First-principles data

With GGA-PBE, we obtain for B20 CoSi (#198) (remark: without LO-TO splitting) a highest zone-center phonon of 425 cm⁻¹. When it is measured, the highest zone-centre phonon is 420 cm⁻¹ (single crystal, infrared reflectivity).

Calculations on GaAl5As6 (#6) (on the lattice of GaAl5P6) with GGA-PBEsol yield a mean distance to the nearest neighbour of 2.366 Å and a mean distance from the As site to its 4 nearest neighbours of 2.367 Å.

Calculations on NaInS2 (#166) (on the lattice of NaBiS2) with MACE-MPA-0 (machine-learned potential) (remark: without LO-TO splitting) yield a highest zone-center phonon of 238 cm⁻¹. In experiments on NaInS2 (rhombohedral layered, R-3m), the highest zone-centre phonon is 293 cm⁻¹ (film, 300 K, Raman).

With GGA-PBEsol, we obtain for In4Ga2Sb3As3 (#8) a formation energy of -0.12 eV per atom.

With GGA-PBEsol, we obtain for VO2 (#136) (on the lattice of SnO2) a density of states within about 0.2 eV of the Fermi level of 1.066 states/eV per atom, a spin polarisation near the Fermi level of 100 % and a largest spin moment on one atom of 1.160 μB.

With PET-OMAD-S (machine-learned potential), we obtain for Sn3Ge7 (#160) a formation energy of 0.05 eV per atom.

Calculations on WCu5 (#182) (at 3 GPa) with GGA-PBE yield a volume of 12.6 Å³ per atom.

Calculations on zinc-blende GaN (F-43m) (+1.5% uniaxial strain along [111]) with DFT-LDA yield a volume of 11.6 Å³ per atom. In the lab, unstrained GaN (P63mc) shows a volume of 11.52 Å³/atom (diffraction).